formula & space group & case & functional & remark & result & expt. \\
\hline
chromite (FeCr$_2$O$_4$) & - & +1% biaxial strain parallel to (001) & MACE-MPA-0 (machine-learned potential) & - & energy relative to the unstrained cell 1.304 meV/atom; mean in-plane stress, positive in tension 1.897 GPa & - \\
Ba2OsInO6 & Fm-3m & - & DFT (r2SCAN) & not the ground state & density 8.031 g/cm³; mean distance to the nearest neighbour 2.177 Å; lattice constant a 8.237 Å; mean distance from the In site to its 6 nearest neighbours 2.148 Å & a = 8.224 Å (295 K, powder X-ray diffraction) \\
ordered PbTe$_{0.25}$Se$_{0.75}$ & Pm$\bar{3}$m, no. 221 & under uniaxial strain of -1.2% in the [111] direction & DFT (PBEsol) & - & lattice constant a 6.178 Å; density 8.405 g/cm³; mean distance to the nearest neighbour 3.089 Å; shortest distance from Pb to its first shell of neighbours 3.089 Å; longest distance from Pb to its first shell of neighbours 3.089 Å; mean transverse strain 0.504 % & - \\
δ-TiN & - & under uniaxial strain of +1.5% in the [001] direction & DFT (PBEsol) & - & density of states within about 0.2 eV of the Fermi level 0.407 states/eV per atom; mean Fermi velocity 7.261 10⁵ m/s; energy relative to the unstrained cell 3.922 meV/atom; uniaxial stress, positive in tension 8.673 GPa & - \\
SnGe$_3$Si$_2$N$_8$ & Pm, no. 6 & -0.5% biaxial strain parallel to (001) & DFT (PBE) & - & lattice constant a 7.927 Å; lattice constant b 3.095 Å; lattice constant c 8.080 Å; density 4.774 g/cm³; mean distance to the nearest neighbour 1.815 Å; shortest distance from N to its first shell of neighbours 1.759 Å & - \\
Nb5Ge3 & I4/mcm & -1% biaxial strain in the (001) plane & MACE-MPA-0 (machine-learned potential) & - & energy relative to the unstrained cell 3.856 meV/atom; mean in-plane stress, positive in tension -3.723 GPa & - \\
MgSiSb$_2$ & Pna2$_1$, no. 33 & - & HSE06@PBE & - & calculated smallest direct gap 1.528 eV & - \\
CaCdF$_4$ & P4/mmm, no. 123 & - & DFT (PBE) & without LO-TO splitting & top optical phonon 376 cm-1 & - \\
rock-salt SnTe & - & - & DFT (r2SCAN) & - & longitudinal speed of sound in a polycrystal 3.674 km/s; transverse speed of sound in a polycrystal 2.213 km/s; elastic Debye temperature 229.0 K & longitudinal speed of sound = 3.23 km/s (298 K), transverse speed of sound = 1838 m/s, Debye temperature = 175 K (cubic NaCl, calorimetric, three-dimensional Debye fit, 50 K to room temperature) \\
ordered Ta$_{0.4}$Nb$_{0.6}$N & R$\bar{3}$m, no. 166 & 20 GPa & DFT (r2SCAN) & - & lattice constant a 3.065 Å; lattice constant c 37.49 Å; density 11.61 g/cm³; mean distance to the nearest neighbour 2.155 Å; shortest distance from N to its first shell of neighbours 2.135 Å; longest distance from N to its first shell of neighbours 2.195 Å & - \\
GaBP2 & R3m & -4.5% biaxial strain in the (0001) plane & rev-vdW-DF2 & - & calculated band gap 0.00 eV & - \\
ordered Ga$_{0.75}$Al$_{0.25}$P & P3m1, no. 156 & under uniaxial strain of +1% in the [0001] direction & MACE-MPA-0 (machine-learned potential) & - & volume 21.1 Å³/atom & - \\
Ru$_3$Ge$_2$ & P$\bar{6}$m2, no. 187 & - & DFT (r2SCAN) & - & lattice constant a 4.138 Å; lattice constant c 5.226 Å; density 9.609 g/cm³; mean distance to the nearest neighbour 2.461 Å & - \\
ordered GaP$_{0.8}$Sb$_{0.2}$ & Imm2, no. 44 & - & DFT (PBE) & - & lattice constant a 3.992 Å; lattice constant b 19.97 Å; lattice constant c 5.634 Å; density 4.395 g/cm³; mean distance to the nearest neighbour 2.410 Å & - \\
Al$_6$Se$_5$S & Cm, no. 8 & - & PET-OMat-S+D3(BJ) (machine-learned potential) & - & bulk modulus 28 GPa & - \\
Ba$_2$ZrSnO$_6$ & Fm$\bar{3}$m, no. 225 & using the Ba$_2$TiSnO$_6$ cell parameters & WC & - & hole mass (harmonic mean over directions) 1.123 m_e & - \\
AgYF2I2 & R3m & - & PBE+D3(BJ) & - & density 5.064 g/cm³; mean distance to the nearest neighbour 2.505 Å; lattice constant a 4.220 Å; mean distance from the Ag site to its 6 nearest neighbours 2.930 Å & - \\
ScFePd & Imma, no. 74 & - & SCAN & doubtful: it includes the strain energy of another functional's geometry & energy of formation -0.54 eV/atom & - \\
Mn$_3$PO$_7$ & R3m, no. 160 & - & hybrid DFT (HSE06) & - & largest spin moment on one atom 3.251 μB & - \\
TiSiC$_2$ & P6$_3$mc, no. 186 & -1.5% biaxial strain parallel to (0001) & hybrid DFT (HSE06) & - & calculated band gap 1.67 eV & - \\
MoTe$_2$ & - & atomically thin sheet, under an in-plane biaxial strain of +1.2% & DFT (PBE) & - & electron affinity 3.96 eV & - \\
HfPtSe$_4$ & P2/m, no. 10 & - & DFT (PBE) & doubtful: the gap is so narrow that the bands may be crossed or inverted & calculated band gap 0.08 eV & - \\
ordered GaSe$_{0.5}$S$_{0.5}$ & - & atomically thin sheet & hybrid DFT (HSE06) & doubtful & ionization energy 6.70 eV & - \\
Mn$_2$OSe & I$\bar{4}$m2, no. 119 & - & DFT (PBE) & not the ground state & net moment 1.58 μB/atom & - \\
KAg$_7$Mn$_2$O$_6$ & C2/m, no. 12 & - & PBE+U & - & lattice constant a 12.58 Å; lattice constant b 3.602 Å; lattice constant c 11.12 Å; β of the conventional cell 94.70 ° & - \\
CuZn$_2$O$_3$ & P3m1, no. 156 & - & SevenNet-0 (machine-learned potential) & - & volume 12.1 Å³/atom & - \\
GeTi2SnO6 & Fm-3m & - & DFT (PBEsol) & - & hole mass (harmonic mean over directions) 0.381 m_e & - \\
Fe2NiB3 & Cmcm & -3% biaxial strain in the (001) plane & DFT (PBE) & - & longest distance from B to its first shell of neighbours 2.176 Å; strain normal to the (001) plane 3.217 % & - \\
GeSe & P6$_3$mc, no. 186 & - & rVV10 & - & energy relative to the Pnma structure 124.9 meV/atom & - \\
AuAgIn6 & R-3m & - & DFT (PBEsol) & doubtful & density of states within about 0.2 eV of the Fermi level 0.409 states/eV per atom & - \\
P$_4$Te$_3$ & R$\bar{3}$m, no. 166 & - & rVV10 & - & volume 24.2 Å³/atom & - \\
cuprite-type Ag$_2$O & - & (001) biaxial strain, ε$_∥$ = -2.4%, ε$_⊥$ = 0 & DFT (PBE) & - & energy relative to the unstrained cell 10.11 meV/atom; mean in-plane stress, positive in tension -3.841 GPa & - \\